- HfSn2S6, free-standing 2D crystal: DFT (r2SCAN) calculated band gap 1.4 eV
- Ba2SbGeAs in P21/m, constrained to the Ba2SbSnAs lattice: hybrid DFT (HSE06) calculated band gap 0.0 eV
- AuNiAg2 in P4/mmm, at p = 3 GPa: DFT (LDA) calculated band gap 0.0 eV
- In2TaTi3C2 in P3m1: LDA (VWN) calculated band gap 0.0 eV
- RhSn2 in Cmce, -1% biaxial strain in the (010) plane: SCAN calculated band gap 0.0 eV [experiment: unstrained RhSn2 (C16, I4/mcm): band gap = 0 eV (a metal, no gap)]
- AlCdZr2 in P4/mmm, constrained to the Zr2ZnAl lattice: hybrid DFT (HSE06) calculated band gap 0.0 eV
- AlZn3La in I4mm: vdW-DF-C09 calculated band gap 0.0 eV
- Al4Ni in I4/m, (001) plane strained biaxially by -2.4%: DFT (r2SCAN) calculated band gap 0.0 eV
- La4Co2ZnCd2 in Pm, +3% biaxial strain in the (001) plane, other dimensions held: DFT-PBEsol calculated band gap 0.0 eV
- In2ZnGeO6 in R3: hybrid DFT (HSE06) calculated band gap 3.2 eV
- Ge2Si3C7 in Amm2, at p = 1 GPa: hybrid DFT (HSE06) calculated band gap 0.0 eV
- Pt2Pd4La2Si in C2/m: DFT-PBEsol calculated band gap 0.0 eV
- MoW4Ge3 in I4/mcm, constrained to the Nb4MoGe3 lattice: DFT (r2SCAN) calculated band gap 0.0 eV
- ZrTi4Se10 in P-3m1, at 1 GPa: HSE06+D3(BJ) calculated band gap 0.0 eV
- LaBr3 in R-3: HSE06+D3 calculated band gap 5.3 eV [experiment: LaBr3 (P63/m): optical gap = 5.4 eV (10 K, synchrotron luminescence excitation spectra)]
- MgZnO2 in I-42d, +1.5% biaxial strain in the (001) plane, other dimensions held: GW (G0W0@PBE) calculated band gap 3.6 eV [experiment: Mg0.5Zn0.5O (alloy): band gap = 4.5 eV (film, metastable solid solution)]
- InAu5 in P2/m: HSE12 calculated band gap 0.0 eV
- D03 GaFe3: v2-sregTM calculated band gap 0.0 eV
- C14H4I6N4 in P-1: HSE06+D3(BJ) calculated band gap 2.2 eV
- Mo2TiSe3Te3 in P3m1: hybrid DFT (HSE06) calculated band gap 0.0 eV
- Ag3AuIn5Sn3 in Cm: hybrid DFT (HSE06) calculated band gap 0.0 eV
- CuNpPO in P4/nmm, +2.4% axial strain along [001] at fixed cross-section: DFT-PBEsol calculated band gap 0.0 eV
- Co7Zr4Ge6 in Im-3m: WC calculated band gap 0.0 eV
- Sc8AsP3S4 in R-3m: MS0 calculated band gap 0.0 eV